DFT (r2SCAN) predicts that MgWO4 (C2/m, #12) has a bulk modulus of 94 GPa. In the lab, MgWO4 (wolframite, P2/c) shows a bulk modulus of 160 GPa (powder, high-pressure x-ray diffraction).
DFT (r2SCAN) gives CaYCu4Be3Al3 (C2, #5) a bulk modulus of 101 GPa.
DFT (r2SCAN) gives CuPt2O6 (Pnnm, #58) a bulk modulus of 206 GPa.
DFT (r2SCAN) gives LiTeOF5 (P-1, #2) a bulk modulus of 10 GPa.
r²SCAN+rVV10 gives MgHgSe2 (Pmn21, #31) a bulk modulus of 51 GPa.
DFT (r2SCAN) gives CrTaO4 (P2/c, #13) a bulk modulus of 225 GPa. Experimentally, CrTaO4 (alloy, P42/mnm) has a bulk modulus of 181 GPa.
r²SCAN+U gives MnV2O7 (P21, #4) a bulk modulus of 50 GPa.
DFT (r2SCAN) predicts that Ti2FeCo3GaGe (P4/nmm) has a bulk modulus of 178 GPa.
r²SCAN+rVV10 predicts that Sc2Ni2SnTe (I-42d) has a bulk modulus of 109 GPa.
DFT (r2SCAN) gives NaLiSc2Hf4S12 (Cm, #8) a bulk modulus of 31 GPa.
DFT (r2SCAN) gives Ti2BiO (Cmmm, #65) a bulk modulus of 72 GPa.
DFT (r2SCAN) predicts that Pt4Sc3InO14 (R-3m, #166) has a bulk modulus of 225 GPa.
DFT (r2SCAN) gives TaNbN2 (P-6m2, #187) a bulk modulus of 347 GPa.
DFT (r2SCAN) predicts that Y8O10(O2)F2 (C2/m, #12) has a bulk modulus of 149 GPa.
DFT (r2SCAN) predicts that Cs8Sn7MoI8O48 (C2, #5) has a bulk modulus of 49 GPa.
r²SCAN+rVV10 predicts that Rb3Hf2I7 (C2/c, #15) has a bulk modulus of 16 GPa.